Calculated properties

SnRu4La4GeSi2 (I4mm) was studied in MACE-MPA-0 (machine-learned potential), where its volume equals 23 Å³ per atom.

InFe2Co9N3 (P-3m1) was studied in r²SCAN, where its volume equals 11 Å³ per atom.

Within PBEsol, MoVTa8 (Cm) is found to have a volume of 17 Å³ per atom.

MnNi4 (C2/m) was studied in r²SCAN, where its volume equals 11 Å³ per atom.

Within r²SCAN+rVV10, NiBi (Cmcm) is found to have a volume of 18 Å³ per atom.

Within r²SCAN, Zn3AuCa (I4mm) is found to have a volume of 19 Å³ per atom.

Within HISS, RuSrTeO6 (P312) is found to have a volume of 14 Å³ per atom.

Within MACE-MPA-0 (machine-learned potential), PbIr (Cmcm) is found to have a volume of 22 Å³ per atom. When PbIr (P63/mmc) is measured, the volume is 19.21 Å³/atom (diffraction).

MgZn3SSe3 (Cm) was studied in PET-OMAD-S (machine-learned potential), where its volume equals 22 Å³ per atom.

Within EAM (force field), Ti2Zr3Mg (P4/mmm) is found to have a volume of 21 Å³ per atom.

Within r²SCAN+SOC, In2CuLa (Cmcm) is found to have a volume of 24 Å³ per atom.

Within HSE06, Bi2CuK5 (R-3m) is found to have a volume of 38 Å³ per atom.

Zn5Cu4Rh (P4/mmm) was studied in MACE-MPA-0 (machine-learned potential), where its volume equals 13 Å³ per atom.

ZnCu2SiTe2Se2 (P1) was studied in r²SCAN, where its volume equals 24 Å³ per atom.

Ni4Fe (I4/m) was studied in PBEsol, where its volume equals 11 Å³ per atom.

Within PET-OMat-S (machine-learned potential), Cd3SnS2TeSe (Pmm2) is found to have a volume of 24 Å³ per atom.

Nb3TaRu4C6 (P1) was studied in PBEsol, where its volume equals 12 Å³ per atom.

Al4CuCo3 (P2/m) was studied in r²SCAN+rVV10, where its volume equals 12 Å³ per atom.

Within PET-OMat-S (machine-learned potential), BiIn2Au6Sb3 (Pm) is found to have a volume of 24 Å³ per atom.

Ga3In2AlPAs5 (R3) was studied in r²SCAN, where its volume equals 24 Å³ per atom.

BiY2Te (R-3m) was studied in r²SCAN, where its volume equals 30 Å³ per atom.

Within PBEsol, Pt2TaW (C2/m) is found to have a volume of 15 Å³ per atom.

InPt9Hf2 (P4/mmm) was studied in PET-OMAD-S (machine-learned potential), where its volume equals 16 Å³ per atom.

NbRbKBr2I4 (C2) was studied in PBEsol, where its volume equals 36 Å³ per atom.